Simulation summary

TaWCo3Cu intermetallic in R3m by EAM (force field) → cell volume per atom 13.0 Å³/atom
Ge3Sn in P3m1 by PET-MAD-S 1.6 (machine-learned potential) → cell volume per atom 26.1 Å³/atom
cadmium indium tin oxide Cd3In2SnO8 in Cm, +1.6% biaxial strain in the (010) plane by SevenNet-l3i5+D3(BJ) (machine-learned potential) → cell volume per atom 14.8 Å³/atom
TlSe-type TlInTe2 in I4/mcm by LDA → cell volume per atom 30.1 Å³/atom; vs experimental value: volume 32.28 Å³/atom (diffraction)
zirconium hafnium nitride Zr4Hf3N7 in C2/m by PBEsol → cell volume per atom 11.6 Å³/atom
GaIn2PAs2 in Cm by PBEsol → cell volume per atom 25.3 Å³/atom
ruthenium hafnium zirconium silicide Ru4HfZrSi4 in P4/mmm by r2SCAN → cell volume per atom 15.4 Å³/atom
NiAg2Hg intermetallic in C2/m, -1.6% biaxial strain in the (100) plane by MACE-MPA-0 (machine-learned potential) → cell volume per atom 17.0 Å³/atom
antiperovskite SnCo3C, -1.2% biaxial strain in the (001) plane by PET-OMat-S (machine-learned potential) → cell volume per atom 11.2 Å³/atom
strontium hafnium oxide SrHfO3 in P4/mbm, -4.5% biaxial strain in the (110) plane by PBE → cell volume per atom 13.0 Å³/atom
Fe2PtNi intermetallic in Pmmm, +1.5% biaxial strain in the (010) plane by PBEsol → cell volume per atom 12.3 Å³/atom
Zr2CN in P4/mmm, +3% biaxial strain in the (100) plane by PBEsol → cell volume per atom 12.8 Å³/atom